We ran r2SCAN on BaTaNbO₆ (barium tantalum niobium oxide) (space group Cm) and found that its crystal density is 5.968 g cm⁻³, its mean nearest-neighbour distance is 1.961 angstrom, its cell parameter a is 9.923 angstrom, its b lattice parameter is 3.905 angstrom, its unit-cell edge length c is 7.861 angstrom and its conventional unit cell angle β is 112.1 °.
We ran PBEsol on TiRuAl₂ intermetallic (space group F-43m) (remark: without LO-TO splitting) and found that its highest Γ-point phonon frequency is 380 cm-1.
We ran r²SCAN+D3(BJ)-ATM on CsLuRuH6 (space group F-43m) and found that its theoretical band gap is 2.20 eV.
When KBa₂InBr₆ (potassium barium indium bromide) (space group R3) is calculated with LDA, the theoretical band gap is 3.50 eV.
We ran HSE06 on LiFeF₆ (lithium iron fluoride) (space group R-3) (lattice fixed to that of LiOsF₆) (remark: doubtful: two programs disagree under PBEsol) and found that its maximum site-projected spin moment is 2.595 μB.
When CsMg₄P₃ (cesium magnesium phosphide) (space group P4/mmm) is calculated with PBEsol, the elastic Debye temperature θD is 314.3 K.
When Y₃SnSb₄ (yttrium tin antimonide) (space group Pm-3m) is calculated with PBEsol, the theoretical band gap is 0.00 eV.
We ran PBEsol on Sn₂GeSi (space group P3m1) and found that its atomic volume is 27.6 A^3/atom.
We ran PBEsol on Rb₄Br₃I (space group Cmmm) and found that its elastic Debye temperature θD is 129.8 K.
We ran r2SCAN on RbC₂O₂ (space group C2/m) (remark: doubtful: it relaxed to a cell whose proportions differ from the given one's by over 8%) and found that its theoretical band gap is 3.03 eV.
We ran r²SCAN+D4+SOC on Cu₂AlGaCl₈ (copper aluminum gallium chloride) (space group C2) (remark: doubtful: it relaxed to a cell whose proportions differ from the given one's by over 8%) and found that its enthalpy of formation is -1.28 eV/atom.
When Ag₆As₂O₆SeS (space group R3) is calculated with r2SCAN, the theoretical minimum direct band gap is 0.974 eV.
We ran PET-OMAD-S (machine-learned potential) on MoAlSi (molybdenum aluminum silicide) (space group Fdd2) (remark: without LO-TO splitting) and found that its highest Γ-point phonon frequency is 421 cm-1.
When W5Ru (space group Cmmm) is calculated with PET-OMat-S (machine-learned potential), the bulk elastic modulus is 281 GPa.
When In₄Te₃ (indium telluride) (space group R-3m) is calculated with LDA, the atomic volume is 28.9 A^3/atom. Experiment gives In4Te3 (Pnnm) a volume of 31.62 Å³/atom (diffraction).
We ran HSE06 on TiRh₅ intermetallic (space group Cmmm) (uniaxial strain ∥ [001]: -1%) (remark: without LO-TO splitting) and found that its highest Γ-point phonon frequency is 271 cm-1.